First-principles data

[PET-MAD-S 1.6+D3(BJ) (machine-learned potential)] rocksalt scandium mononitride (001), 20.3 Å film: surface energy γ = 1.83 J/m2
[GGA-PBEsol] dimanganese arsenide (100) (space group P4/nmm), 7.1 Å film: density of electronic states g(E) within roughly 0.2 eV on either side of the Fermi level = 0.733 states/eV per atom, spin polarisation near the Fermi level = -0.88 %, largest atomic spin magnetic moment = 2.894 μB
[HSE06@PBE] Al2 As4 Ga2 In1 Sb1 (space group Cm): calculated energy gap = 0.89 eV
[GGA-PBE] C1 N1 Sc2 (110) (space group P4/mmm), 4.6 Å film: E_vac − EF = 4.09 eV
[PW91] tungsten monophosphide (11-20) (space group P-6m2), 8.0 Å film: density of electronic states g(E) within roughly 0.2 eV on either side of the Fermi level = 0.714 states/eV per atom
[GGA-PBE] D022 VNi3, neutral nickel antisite on the vanadium site, 36-atom cell: density of electronic states g(E) within roughly 0.4 eV on either side of the Fermi level = 1.005 states/eV per atom, spin polarisation near the Fermi level = -1.86 %, net μ_spin per cell = 0.986 μB, largest atomic spin magnetic moment = 0.350 μB
[GGA-PBEsol] Ge1 Si2 Sn1 (space group P31m): G_VRH = 45.13 GPa, Young's modulus (Voigt–Reuss–Hill average) = 111.6 GPa, second-order elastic constant C11 = 139.2 GPa, second-order elastic constant C12 = 41.22 GPa, second-order elastic constant C13 = 28.98 GPa, second-order elastic constant C33 = 158.7 GPa
[GGA-PBE] covellite CuS (space group P63/mmc), (0001) surface, 21.6 Å film: density of electronic states g(E) within roughly 0.2 eV on either side of the Fermi level = 0.250 states/eV per atom
[GGA-PBEsol] Cs2 Se4 Te1 (space group C2/m) (remark: doubtful): orientationally averaged electronic relative permittivity εr,∞ = 7.956, n_avg (long-wavelength limit, mean over directions) = 2.821
[GGA-PBE] ScNbO4 (space group Pmn21), (100) surface, 5.1 Å film: ionization potential (IP) = 6.61 eV
[HSE] molybdenum(IV) telluride, antimony at the tellurium position in a sheet, 7.14% Sb (remark: doubtful): E_vac − EF = 5.05 eV
[HSE] GeSi5N8 (space group Pm), neutral N vacancy (site 8 of 8), 28-atom cell (remark: doubtful): calculated largest spacing between adjacent energy levels near the Fermi level = 2.727 eV, net μ_spin per cell = 0.019 μB, largest atomic spin magnetic moment = 0.001 μB
[GGA-PBEsol] Al3 As1 In3 P5 (space group P3m1), lead at the indium position (site 3 of 3), 1 in 12: a = 4.024 Å, unit-cell edge length c = 20.02 Å, average distance from the dopant site to its 4 nearest neighbors = 2.688 Å, lattice volume change on a per-atom basis = 0.676 %
[LDA] C1 Hf1 Ti1 (11-20) (space group R3m), 4.8 Å film: density of electronic states g(E) within roughly 0.2 eV on either side of the Fermi level = 1.035 states/eV per atom
[WC] Hg2SeTe (space group P3m1), (11-20) surface, 4.6 Å film: electron affinity (EA) = 3.62 eV
[GGA-PBE] xenotime-type scandium orthoarsenate: formation energy from the elements = -2.22 eV atom⁻¹
[LDA] B3 aluminium phosphide (110), 9.7 Å film: electron affinity (EA) = 4.90 eV
[MACE-MPA-0 (machine-learned potential)] body-centered cubic tantalum metal (110), 16.4 Å film: surface energy γ = 2.21 J/m2 [experiment: Ta (Im-3m): mean surface energy 2.5 J/m² (solid-vapor, at the melting point)]
[GGA-PBEsol] C2 Nb1 V1 (space group P-6m2), neutral niobium vacancy, 36-atom cell, from the pure elements: E_f = 4.11 eV
[rev-vdW-DF2] ZrTaSnSe6 (space group P3m1), neutral Se interstitial, 36-atom cell, from the pure elements: E_f = 1.99 eV
[GGA-PBEsol] Y3AlN4 (space group P-43m): formation energy from the elements = -1.41 eV atom⁻¹
[r²SCAN] Mg3 O4 Zn1 (110) (space group P4/mmm), 8.5 Å film (remark: doubtful: it includes the strain energy of another functional's geometry): surface energy γ = 1.02 J/m2
[optB86b-vdW] Be1 O2 Zn1 (11-20) (space group P3m1), 5.9 Å film: electron affinity (EA) = 3.81 eV
[PBEsol0] CdCl2-type cobalt dichloride, two-dimensional crystal, 1 layer: largest atomic spin magnetic moment = 2.682 μB
[r²SCAN] SnGeSeTe (space group Pm): calculated energy gap = 0.39 eV
[GGA-PBE] La2NiS4 (space group I4/mmm), (100) surface, 9.4 Å film: density of electronic states g(E) within roughly 0.2 eV on either side of the Fermi level = 0.473 states/eV per atom, largest atomic spin magnetic moment = 0.981 μB
[GGA-PBEsol] Al1 C2 V1 (11-20) (space group R3m), 8.1 Å film: ionization potential (IP) = 4.55 eV
[GLLB-SC] Ge2 S1 Se1 (space group P21/m): calculated energy gap = 1.97 eV [experiment: Ge2 S1 Se1 (alloy, Pnma): band gap 1.38 eV (polarised absorption and photoreflectance)]
[LDA] Ge3 Si2 (space group R-3m) (remark: doubtful): calculated largest spacing between adjacent energy levels near the Fermi level = 0.356 eV, calculated gap between the highest occupied and lowest unoccupied levels = 0.356 eV [experiment: Si0.4Ge0.6 (alloy, amorphous): optical gap 1.41 eV (film, hydrogenated alloy)]
[MACE-MPA-0 (machine-learned potential)] Ga2NP (space group Pmn21): G_VRH = 36.10 GPa, Young's modulus (Voigt–Reuss–Hill average) = 91.30 GPa, isotropic Poisson ratio (VRH) = 0.265, Vickers hardness (empirical model) = 5.451 GPa, polycrystalline longitudinal elastic wave velocity vl = 4.860 km/s, S-wave velocity of the polycrystalline material = 2.750 km/s
[r²SCAN+D4] Mg2Cd4ZnHgTe8 (space group Imm2) (remark: doubtful: it includes the strain energy of another functional's geometry): ΔH_mix relative to MgCd2ZnTe4 (Amm2) and MgCd2HgTe4 (Amm2) = 0.195 meV atom⁻¹
[r²SCAN] cobalt monoaluminide (001) (space group C2/m), 11.6 Å film: density of electronic states g(E) within roughly 0.2 eV on either side of the Fermi level = 0.522 states/eV per atom, spin polarisation near the Fermi level = -19.40 %, largest atomic spin magnetic moment = 1.452 μB